DFT results

Calculations on HfZrCTe in P-6m2 with HSE06 yield a volume of 17.7 Å³ per atom.

Calculations on RhPdZnGa in F-43m with HSE06 yield a computed band gap of 0.00 eV.

With SevenNet-0 (machine-learned potential), we obtain for ScPdAg in P63/mmc a volume of 18.0 Å³ per atom.

With PBEsol, we obtain for NbNi3 in Pmmn (+0.8% biaxial strain in the (010) plane) a lowest optical phonon at the zone centre (negative if imaginary) of 139.5 cm⁻¹.

Calculations on Ni4BP in P4/mmm with PBEsol (remark: without LO-TO splitting) yield a highest zone-center phonon frequency of 523 cm⁻¹.

Calculations on CaZn2Si2 in P6_3/mmc with HSE06 yield a computed band gap of 0.00 eV.

With PBEsol, we obtain for MgLaSn in P6_3/mmc an elastic constant C33 of 64.68 GPa, an elastic constant C44 of 49.66 GPa, a Drude plasma energy (mean over directions) of 2.818 eV, a Drude plasma energy (in the basal plane) of 2.492 eV, a Drude plasma energy (along c) of 3.376 eV and a resistivity times mean free path, ρλ (mean over directions) of 21.49 10⁻¹⁶ Ω m².

Calculations on Zr3VCN in Imm2 (at the lattice parameters of Ti3VCN) with PBEsol yield a density of states within about 0.2 eV of the Fermi level of 0.519 states/eV per atom.

With r²SCAN, we obtain for Mg3ZnTe4 in P-43m (biaxially strained by +4.5% in the (111) plane) an energy relative to the unstrained cell of 28.86 meV/atom and a mean in-plane stress, positive in tension of 3.018 GPa.

Calculations on W4STe7 in P3m1 with r2SCAN+rVV10 yield a shear modulus (Hill average) of 33.63 GPa, a Young's modulus (Hill average) of 79.84 GPa, an elastic constant C11 of 150.7 GPa, an elastic constant C12 of 27.59 GPa, an elastic constant C13 of 11.47 GPa and an elastic constant C33 of 45.69 GPa.

Calculations on aluminum nitride (AlN) in P4_2/mnm (external pressure of 6 GPa) with PBEsol (remark: without LO-TO splitting) yield a highest zone-center phonon frequency of 830 cm⁻¹. Experimentally, AlN (F-43m) has a highest zone-centre phonon of 646 cm⁻¹ (film, infrared spectroscopic ellipsometry).

With rMS-RPBEl, we obtain for Cs4Au2PAs in Amm2 a computed band gap of 1.21 eV.